First-principles data

r2SCAN+rVV10 predicts that KCuTi2Se4 in R-3m has a cell volume per atom of 20.5 Å3/atom.

r2SCAN predicts that LiB4F13 in No. 1 has a cell volume per atom of 11.7 Å3/atom.

r2SCAN gives CuMnGaSe3 in Cm a cell volume per atom of 22.9 Å3/atom.

r2SCAN gives Ni2Sc9Te8 in No. 164 a cell volume per atom of 23.9 Å3/atom.

HSEsol gives NaYSn2Se4 in C2/m a cell volume per atom of 26.9 Å3/atom.

HSEsol gives NaMoSe2 in P-1 a cell volume per atom of 19.1 Å3/atom.

r2SCAN+U gives KNa2Ag2F5 in No. 160 a cell volume per atom of 14.2 Å3/atom.

r2SCAN+U+rVV10 predicts that MnWI5 in No. 67 has a cell volume per atom of 40.0 Å3/atom.

r2SCAN+rVV10 predicts that Tb3TiBi5 in No. 44 has a cell volume per atom of 30.6 Å3/atom.

PBE gives KFeAs2 in No. 11 a cell volume per atom of 24.1 Å3/atom.

r2SCAN+rVV10 gives Cs2NiI6 in No. 225 a cell volume per atom of 38.6 Å3/atom.

r2SCAN gives TaW2 in No. 69 a cell volume per atom of 16.5 Å3/atom.

r2SCAN gives LaMg3N3 in No. 162 a cell volume per atom of 14.7 Å3/atom.

PBE0 predicts that barium hexafluorosilicate in No. 216 has a cell volume per atom of 16.1 Å3/atom. Measurements on BaSiF6 (R-3m) find a volume of 13.08 Å³/atom (diffraction).

r2SCAN+U+rVV10 predicts that Rb2CrTiCl6 in No. 12 has a cell volume per atom of 26.1 Å3/atom.

r2SCAN predicts that Ti3Mo2S2 in I4/mmm has a cell volume per atom of 16.4 Å3/atom.

r2SCAN predicts that AcCuS2 in No. 129 has a cell volume per atom of 21.7 Å3/atom.

r2SCAN+U gives Na2Ni2TiO5 in Pm a cell volume per atom of 10.3 Å3/atom.

r2SCAN+U gives KLaO2 in No. 166 a cell volume per atom of 18.6 Å3/atom. In experiments on KLaO2 (R-3m), the volume is 18.49 Å³/atom (diffraction).

r2SCAN predicts that Sc2Ir3Ge in P63/mmc has a cell volume per atom of 16.3 Å3/atom.

r2SCAN+rVV10 gives IrSbSe2S in Pnma a cell volume per atom of 22.0 Å3/atom.

PBE predicts that Ni2ZnAl in No. 225 has a cell volume per atom of 12.1 Å3/atom.

r2SCAN+rVV10 predicts that W2ReTe3 in Pm has a cell volume per atom of 27.2 Å3/atom.

PBE gives BiAsO4 in P21/m a cell volume per atom of 15.8 Å3/atom. Measurements on BiAsO4 (P21/c) find a volume of 13.35 Å³/atom (diffraction).

r2SCAN+rVV10 predicts that Tl2InAlTe4 in No. 121 has a cell volume per atom of 31.9 Å3/atom.

r2SCAN predicts that monoclinic germanium phosphide has a cell volume per atom of 22.8 Å3/atom. Measurements on it find a volume of 20.75 Å³/atom (90 K, diffraction).

r2SCAN gives Sc4Ru7Si2As4 in I4/mmm a cell volume per atom of 15.4 Å3/atom.

PBE gives CsAgCl4 in No. 15 a cell volume per atom of 35.5 Å3/atom.

PBEsol predicts that NdMg5Pt3 in No. 38 has a cell volume per atom of 19.6 Å3/atom.

r2SCAN0 predicts that BOF in I4mm has a cell volume per atom of 54.0 Å3/atom.

r2SCAN gives Li2CuNi2O5 in No. 8 a cell volume per atom of 8.4 Å3/atom.

r2SCAN predicts that K4Nb(CN)8 in No. 82 has a cell volume per atom of 18.9 Å3/atom.